Computed values

[DFT (PBEsol)] tantalum chromium tungsten carbide (Ta3CrW2C3) (space group P3m1): density of states N(E) averaged over approximately EF ± 0.2 eV = 0.396 states/eV per atom, Hill-averaged shear modulus GH = 153.8 GPa, aggregate Young's modulus Y (VRH) = 391.3 GPa, elastic stiffness c11 = 515.2 GPa, elastic stiffness c12 = 165.4 GPa, elastic stiffness c13 = 176.9 GPa
[DFT (r2SCAN)] InGa5Al2P2As6 (space group Fmm2), -3% biaxial strain in the (001) plane: maximum distance from Ga to its first-shell neighbors = 2.430 Å, strain perpendicular to the (001) plane = 2.720 %
[DFT (r2SCAN)] CsCl-type FeRh: density of states N(E) averaged over approximately EF ± 0.2 eV = 0.848 states/eV per atom, average Fermi velocity = 3.246 10⁵ m/s, spin polarization near the Fermi level = -82.04 %, Hill-averaged shear modulus GH = 86.51 GPa, aggregate Young's modulus Y (VRH) = 229.6 GPa, elastic stiffness c11 = 306.4 GPa [experiment: Young's modulus 170 GPa (measured Young's modulus)]
[revTPSS] GeIn2Te4 (space group I-4): harmonic mean of the directional hole effective masses = 0.574 m0